Computed values

MnBr2, substitutional Li impurity at the Mn site in a sheet, doped with 25% lithium | r2SCAN meta-GGA | work function 6.5 eV
(1 0 0)-oriented ZrTiSi2 surface (P2_1/m), d_slab = 5.1 Å | PET-MAD-S 1.6 (machine-learned potential) | surface energy 1.9 J/m²
L10 NiAu | PET-OMat-S (machine-learned potential) | energy of formation 0.1 eV per atom
Mg2Zn3O5 (R3m), neutral Zn vacancy (site 2 of 3), supercell size: 30 atoms, reference: pure elements | SevenNet-0 (machine-learned potential) | defect formation energy 5.4 eV
Nb2CN (P3m1), neutral C vacancy, supercell size: 36 atoms, reference: pure elements | PET-OMAD-S (machine-learned potential) | defect formation energy 0.3 eV
ReO3-type MoO3 (Pm-3m), neutral O vacancy, supercell size: 32 atoms, chemical potential limit: O-rich | r2SCAN meta-GGA | defect formation energy 1.8 eV
zinc-blende GaP | PBE+D3 | computed smallest direct gap 1.882 eV [experimental value: smallest direct gap = 2.77 eV (E0 transition)]
Co2NiRuSi8 (Fmmm), neutral Si vacancy, 24-atom cell | DFT (PBEsol) | mean outward shift of the defect site's first shell of neighbours -0.015 Å | largest shift of a host atom 0.191 Å
HfTeS, sheet | DFT (PBEsol) | ionization potential 5.1 eV
TaSn2S5Se (Cm) | DFT-LDA | density of states within about 0.2 eV of the Fermi level 0.214 states/eV per atom
PtNiSi2, (110) film, about 9 Å thick, with Ir for the outermost Ni | DFT-LDA | work function 5.2 eV
wurtzite GaN, neutral Ga vacancy, supercell size: 36 atoms, chemical potential limit: N-rich | DFT (PBEsol) (remark: doubtful) | defect formation energy 6.3 eV
hexagonal Na3Sb (P63/mmc), (0001) surface, 9.5 Å film | r2SCAN meta-GGA | computed band gap 1.1 eV [experimental value: bulk Na3Sb (α, P63/mmc): band gap = 1.1 eV]
(11-20)-oriented WC-type MoN surface, d_slab = 8.6 Å | DFT (PBEsol) | work function 4.4 eV [experimental value: MoN (phase not stated): work function = 5.33 eV (capacitor top electrode material)]
Co2Ni2Al3In (I4mm) | DFT (PBEsol) | density of states within about 0.4 eV of the Fermi level 0.546 states/eV per atom | energy of mixing from CoNiIn2 and CoNiAl2 in the P4/mmm structure 45.16 meV/atom
gamma-InSe (R3m), sheet, 2 layers | PBE+D3(BJ) | mean electron mass 0.15 electron masses
Al3In (Pm-3m) | PET-MAD-S 1.6 (machine-learned potential) | elastic Debye temperature 234.8 K
CdSnP2 (R3m), substitutional Sb impurity at the Sn site, sublattice concentration 1/7 | DFT (PBE) | density of states within about 0.4 eV of the Fermi level 0.207 states/eV per atom
β-GaS (P63/mmc), sheet, 2 layers | PBE+D3(BJ) | electron affinity 3.9 eV
SrAg2 (Imma) | DFT (PBE) | volume 26 Å³ per atom [experimental value: volume = 25.57 Å³/atom (diffraction)]
KFeCl4 (P21/c) | DFT (PBEsol) | largest spin moment on one atom 3.725 μB
HfZrTi2Ge4Si4 (C222) | revTPSS | density of states within about 0.4 eV of the Fermi level 0.345 states/eV per atom | energy of mixing from ZrTiGe2Si2 and HfTiGe2Si2 in the F222 structure 0.047 meV/atom
(1 1 1)-oriented diamond cubic Si surface, H-capped slab of thickness 6.3 Å | LAK (remark: doubtful: it includes the strain energy of another functional's geometry) | surface energy relative to the bulk and H2 molecules 0.036 J/m²
AlOF (Pmmn), sheet, 3-layer slab | PBE+D3(BJ) | mean distance to the nearest neighbour 1.858 Å | height between the outermost atoms 15.88 Å | mean spacing of the layers 5.910 Å